First-principles data

Calculations on YSc2S3 in P-3m1 (-1% uniaxial strain along [11-20]) with DFT-r2SCAN yield a volume of 18.8 Å^3/atom.
With r²SCAN+D3(BJ), we obtain for C₈H₁₂O₄ in No. 2 a volume of 7.9 Å^3/atom. Measurements on it find a volume of 8.83 Å³/atom (296 K, diffraction).
With DFT-r2SCAN, we obtain for Zn₃P₂O₈ in No. 2 a volume of 11.2 Å^3/atom. Measurements on Zn3P2O8 (C2/c) find a volume of 12.80 Å³/atom (diffraction).
Calculations on Sr₃C in No. 67 with DFT-HSE06 yield a volume of 37.7 Å^3/atom.
Calculations on Sn₂GePb in No. 187 with DFT-PBEsol yield a volume of 33.1 Å^3/atom.
Calculations on YC2 in C2/c with HSE12s yield a volume of 14.0 Å^3/atom. When YC2 (I4/mmm) is measured, the volume is 13.95 Å³/atom (diffraction).
With DFT-HSE06, we obtain for C14 TiCr₂ in No. 194 (-2% (0001) biaxial strain) a volume of 12.7 Å^3/atom. In the lab, unstrained TiCr2 (P63/mmc) shows a volume of 14.05 Å³/atom (diffraction).
With DFT-PBEsol, we obtain for CdAuSb in No. 186 a volume of 23.1 Å^3/atom.
Calculations on Si₅C₃ in No. 115 (at 1.5 GPa) with N12 yield a volume of 11.0 Å^3/atom.
With PET-OMat-S (machine-learned potential), we obtain for ReMoSe₄ in No. 65 (remark: doubtful: it relaxed to a cell whose proportions differ from the given one's by over 8%) a volume of 21.9 Å^3/atom.
With r²SCAN+rVV10, we obtain for CdSnO₂ in No. 31 a volume of 15.4 Å^3/atom.
Calculations on CB₄Cl₆O in No. 160 with PET-OMAD-S+D3(BJ) (machine-learned potential) yield a volume of 20.6 Å^3/atom. Measurements on CB4Cl6O (R3m) find a volume of 22.69 Å³/atom (292 K, diffraction).